Computed values

LDA predicts that the neutral H interstitial in ZnTe (zinc telluride) (P3̄m1, no. 164) (zinc-rich, 36 atoms/cell) (remark: doubtful: it includes the strain energy of another functional's geometry) has a defect formation energy of 1.34 eV. HSE06 predicts that ZnLaGe (I4̄m2, no. 119) has a cell volume per atom of 23.3 Å³ per atom. HSE06 predicts that the (110) surface plane of ordered TiIn₀.₈Ga₀.₂ (P4/mmm, no. 123) (t_film = 6.2 Å) (remark: doubtful: it includes the strain energy of another functional's geometry) has a surface energy γ of 1.52 J/m^2. GGA-PBEsol predicts that PbHfO3 (Ima2) has a formation energy per atom of -2.60 eV per atom. HSE06 predicts that the neutral Ti vacancy (site 3 of 6) in NiPtTi₆Si₈ (Pm, no. 6) (32 atoms/cell) has a DOS within ~0.4 eV of EF of 0.390 states/eV per atom. HSE06 predicts that a neutral I-on-Ge antisite in Cs₂GeI₄ (I4/mmm, no. 139) (35 atoms/cell) has a calculated largest energy gap near the Fermi level of 1.841 eV and a largest on-site spin moment of 0.807 μ_B. HSE06 gives Zn₁₂Co₂IrRu (Fmm2, no. 42) a DOS within ~0.4 eV of EF of 0.329 states/eV per atom. HSE06 gives Ta substituting for Y in YAlO3 (Pnma) (1 in 8) an a-axis length of 5.328 Å, a lattice constant b of 7.339 Å, a unit-cell edge length c of 5.163 Å, an average distance from the dopant site to its 8 nearest neighbors of 2.340 Å and a per-atom volume change ΔV/V0 of -0.339 %. GGA-PBEsol predicts that a substitutional Mo impurity at the Hf site (site 2 of 3) in Ti₃Hf₃C₂N₄ (P3m1, no. 156) (substitution level 1/12) has a substitution energy of 2.66 eV. HSE06 gives the (110) surface plane of Al₅Ir₄Ti (P4/mmm, no. 123) (t_film = 8.3 Å) (remark: doubtful: it includes the strain energy of another functional's geometry) a surface energy γ of 2.24 J/m^2. r2SCAN+D4 predicts that a substitutional Zn impurity at the Cd site (3-fold site) in Cd₄KP₃ (R3̄m, no. 166) (substitution level 1/16) has a substitution energy of -0.20 eV. GGA-PBEsol predicts that BiNa₂Cs (Pmmn, no. 59) has a DOS within ~0.4 eV of EF of 0.390 states/eV per atom. GGA-PBEsol predicts that the (100) surface plane of SnRhIrLaP (P4/nmm, no. 129) (t_film = 4.1 Å) has a calculated Eg of 0.00 eV. BLYP gives the (112̄0) surface plane of BiSnAu₂ (P6̄m2, no. 187) (t_film = 6.7 Å) a work function of 4.15 eV. r2SCAN+SOC gives the (0001) surface plane of CuPd₃ (P6₃/mmc, no. 194) (t_film = 8.9 Å) a work function of 5.08 eV. HSE06 gives the (0001) surface plane of Mo₄W₃Nb₂ (P3̄m1, no. 164) (t_film = 16.6 Å) a calculated Eg of 0.00 eV. r²SCAN predicts that MnBaAs₂O₈ (C2/m, no. 12) (remark: not the ground state) has a largest on-site spin moment of 2.595 μ_B. r2SCAN+D3(BJ) predicts that a sheet of ZrPtSe2Te2 (Cm) (2 layers) has a cleavage energy of 0.39 J/m^2. GGA-PBEsol gives a neutral P interstitial in Al5P4Sb (I-4) (40-atom cell) a calculated highest occupied to lowest unoccupied eigenvalue gap of 0.000 eV. HSE06 predicts that Pb2O3 (P21/c) has a cell volume per atom of 15.6 Å³ per atom. Measurements on it find a volume of 15.28 Å³/atom (diffraction). r²SCAN gives Ta₃Zr₃Si₂Ge (P6̄2m, no. 189) a ρ_calc of 9.625 g/cc, an average nearest-neighbor distance of 2.704 Å, an a-axis length of 7.070 Å, a unit-cell edge length c of 3.768 Å, a mean separation ⟨d⟩ between silicon and its 9 closest neighbors of 2.794 Å and a mean separation ⟨d⟩ between germanium and its 9 closest neighbors of 2.700 Å. HSE06 gives the (110) surface plane of Ba₂CdAsBi (Cmc2₁, no. 36) (t_film = 4.6 Å) a calculated Eg of 1.20 eV. HSE06 gives Nb₂ScO₆ (P2₁/c, no. 14) a DOS within ~0.4 eV of EF of 0.266 states/eV per atom. r²SCAN gives the neutral Bi vacancy in BaBiBO₄ (barium bismuth oxyborate) (C2/m, no. 12) (42 atoms/cell) a calculated largest energy gap near the Fermi level of 2.199 eV and a calculated highest occupied to lowest unoccupied eigenvalue gap of 0.703 eV. HSE06 gives Sn2Bi10Se9O12 (Amm2) (middle pair) a calculated largest energy gap near the Fermi level of 1.093 eV and a calculated highest occupied to lowest unoccupied eigenvalue gap of 1.093 eV. rVV10 predicts that Pt₂VMoSe₈ (P2, no. 3) has a net spin moment of 0.08 μ_B/atom. r²SCAN gives AlPdCaSi₂ (I4̄m2, no. 119) an a-axis length of 4.081 Å, a unit-cell edge length c of 10.53 Å, a ρ_calc of 4.350 g/cc, an average nearest-neighbor distance of 2.564 Å and a min. internuclear distance of 2.345 Å. HSE06 gives a substitutional Zn impurity at the Ge site in GeSb₂Te₄ (GST124) (R3m, no. 160) (substitution level 1/4) (remark: doubtful: it includes the strain energy of another functional's geometry) a substitution energy of -0.75 eV. LDA gives 1T-chromium ditelluride a DOS within ~0.4 eV of EF of 0.561 states/eV per atom, a degree of spin polarisation around EF of 48.74 % and a largest on-site spin moment of 3.064 μ_B. GGA-PBEsol predicts that the (100) surface plane of Sn₄Pt (P4/nbm, no. 125) (t_film = 9.7 Å) has a surface energy γ of 0.81 J/m^2. DD-PBE0 gives Eu substituting for La in Ba2LaTaO6 (R-3) (1 in 4) a net μ_spin per cell of 6 μ_B and a largest on-site spin moment of 5.902 μ_B. r²SCAN predicts that the (100) surface plane of WSi₂C₃ (I4̄m2, no. 119) (t_film = 7.8 Å) has a DOS within ~0.2 eV of EF of 0.246 states/eV per atom.